Simulation summary

Compound & Space group & Case & experimental value & Functional & Remark & Result \\
\hline
Sc$_2$Co$_2$Si (100) & C2/c & film 12.7 angstroms in thickness & - & MACE-MPA-0 (machine-learned potential) & - & surface energy per unit area 1.80 J m-2 \\
Cu$_2$CdGeTe$_4$ & I-42m & - & - & WC & - & computed maximum bandgap in the neighbourhood of the Fermi energy 0.288 eV; computed highest occupied to lowest unoccupied eigenvalue gap 0.000 eV \\
Ga$_4$Al$_4$NP$_7$ & Cm & neutral missing P atom (site 3 of 7), 32-atom host supercell & - & DFT (r2SCAN) & doubtful: the moment doesn't fit the electron count, so bands are partly filled on this k-mesh & computed maximum bandgap in the neighbourhood of the Fermi energy 0.264 eV; computed highest occupied to lowest unoccupied eigenvalue gap 0.000 eV \\
SrRu$_2$O$_6$ & P-31m & C atom occupying an O lattice site, C doping level: 16.7% & - & DFT (LDA) & doubtful: the cells may be in different spin or electronic states, so their differences needn't come from the stated change & computed highest occupied to lowest unoccupied eigenvalue gap 0.000 eV \\
MgPd$_5$ & R32 & Au atom occupying a Pd lattice site (next to 2 Mg and 10 Pd), 1-in-20 replacement & - & DFT (r2SCAN) & - & a 4.817 angstrom; c 13.68 angstrom; average distance from the dopant site to its 12 nearest neighbors 2.800 angstrom; relative change in volume per atom 0.717 % \\
FeCo4Ge & - & (100) film, about 15 Å thick (on the ordered crystal's own axes), with Ni for the outermost Co & - & DFT-PBEsol & - & magnetization M 1.12 μB per atom \\
Zr$_4$CSb$_2$As (11-20) & P-3m1 & film 5.4 angstroms in thickness & - & PET-OMAD-S (machine-learned potential) & - & surface energy per unit area 1.66 J m-2 \\
tetragonal SrTiO3 & I4/mcm & - & electron mass = 1.5 m_e (single crystal, quantum oscillations) & DFT-PBEsol & - & effective mass of electrons 0.58 m₀ \\
PtAg$_3$ (100) & I4/mmm & film 8.1 angstroms in thickness & - & WC & - & DOS within ~0.2 eV of E$_F$ 0.303 states/eV per atom \\
Pt$_2$Te$_3$Se & Pmc2$_1$ & - & - & PET-OMAD-S (machine-learned potential) & - & enthalpy of formation -0.34 eV/atom \\
TaAu$_2$Cu (110) & P4mm & film 4.1 angstroms in thickness & - & r2SCAN+SOC & doubtful: it includes the strain energy of another functional's geometry & surface energy per unit area 1.67 J m-2 \\
Sn$_3$Se$_2$S$_4$ & P-1 & isolated sheet, thickness 1 layer & - & DFT (LDA) & - & computed band-gap energy 1.17 eV \\
WCr2 & P63/mmc & (10-10) surface, 12.4 Å film & - & MS-B86bl & - & DOS within ~0.2 eV of E$_F$ 1.140 states/eV per atom \\
Ca$_2$MgAu & P4/mmm & - & - & PET-OMAD-S (machine-learned potential) & without LO-TO splitting & highest phonon wavenumber at q = 0 (without LO–TO splitting) 195 cm⁻¹ \\
titanite-type CaGe2O5 & C2/c & Ga substituting for Ge (6-fold site), 1 in 8 & - & r2SCAN+rVV10 & - & substitution energy 1.48 eV \\
Ga$_3$Al$_2$PAs$_4$ & P1 & Te atom occupying an As lattice site (site 4 of 4), 1-in-12 replacement & - & DFT-PBEsol & - & substitution energy 1.06 eV \\